wurtzite zinc(II) oxide (space group P63mc) by DFT-PBE => density 5.444 g/cm³, mean distance to the nearest neighbour 2.003 Å, lattice constant a 3.287 Å, lattice constant c 5.305 Å, mean distance from the O site to its 4 nearest neighbours 2.005 Å [expt.: density 5.6 g/cm³ (zincite), a = 3.252, c = 5.203 Å]
TaSi2C3 (space group P3m1), -0.5% isotropic strain within the (11-20) plane by DFT-PBE => density of states within about 0.4 eV of the Fermi level 0.283 states/eV per atom, energy relative to the unstrained cell 0.872 meV/atom, mean in-plane stress, positive in tension -2.336 GPa
perovskite Ti3AlN, +1.5% isotropic strain within the (001) plane by DFT-PBE => energy relative to the unstrained cell 2.914 meV/atom, mean in-plane stress, positive in tension 2.605 GPa
Sr4SiIBr3 (space group P-43m) by PBE0@PBE => theoretical smallest direct gap 1.330 eV